* monoclinic Al₂Te₃ in Cc: r2SCAN ΔHf -0.5 eV per atom [lab value: Al2Te3 (phase not stated): formation enthalpy -78 kcal/mol (298 K, combustion microbomb calorimetry)]
* Sn3Te4 in R-3m: optB86b-vdW ΔHf -0.2 eV per atom
* Zr13Zn2 in P-1: r2SCAN ΔHf 0.0 eV per atom
* monoclinic RuMnAs₂ in P2₁/m: r2SCAN ΔHf -0.4 eV per atom
* Hf3Zr6O in Cmc21: r2SCAN ΔHf -0.6 eV per atom
* tetragonal Cu₃BiSe₄ in I4̄2m: HSE06 ΔHf -0.2 eV per atom
* rhombohedral Bi₂GeS₄ in R3̄m: r2SCAN+rVV10 ΔHf -0.3 eV per atom
* orthorhombic Al₃NiY in Pnma: r2SCAN ΔHf -0.6 eV per atom [lab value: formation enthalpy -299 kJ/mol, or -0.6198 eV/atom (high-temperature direct synthesis calorimetry)]
* tetragonal MoBa₂O₄ in I4/mmm: r2SCAN ΔHf -2.7 eV per atom
* orthorhombic InZn₂CuS₄ in Pmn2₁: r2SCAN ΔHf -0.8 eV per atom
* monoclinic Hf₄N in C2/m: r2SCAN ΔHf -0.8 eV per atom
* rhombohedral TlSbTe₂ in R3̄m: r2SCAN+rVV10 ΔHf -0.2 eV per atom
* orthorhombic Bi₂Ag₂Ca in Cmcm: r2SCAN ΔHf -0.3 eV per atom
* Mg3Ir in P63/mmc: r2SCAN ΔHf -0.3 eV per atom
* hexagonal Al₃FeY₃Si₂ in P6̄2m: r2SCAN ΔHf -0.7 eV per atom
* epsilon-TaN in P6̄2m: r2SCAN ΔHf -1.4 eV per atom [lab value: TaN (hexagonal): formation enthalpy -251 kJ/mol (298 K)]
* orthorhombic Ti₂MgO₄ in Cmcm, spin-paired calculation: r2SCAN ΔHf -3.1 eV per atom
* IrVSb4C6O6F26 in P1: r2SCAN+rVV10 ΔHf -2.0 eV per atom
* trigonal Rh₃Mg₂Sc in P3̄m1: r2SCAN ΔHf -0.7 eV per atom
* trigonal Sn₁₂Ag₃Hf₂₀Lu in P3̄1m, spin-paired calculation: r2SCAN ΔHf -0.3 eV per atom
* Ba3In4Bi4 in C2/m: r2SCANh ΔHf -0.7 eV per atom
* monoclinic MnZnSi₂O₆ in C2/c: r2SCANh ΔHf -2.6 eV per atom
* tetragonal Al₂CTe in I4̄2d: r2SCANh ΔHf -0.3 eV per atom
* cubic Al₈Mn₅ in I4̄3m: r2SCAN ΔHf -0.3 eV per atom [lab value: Al8Mn5 (R3m): formation enthalpy -40.8 kcal/mol (298 K)]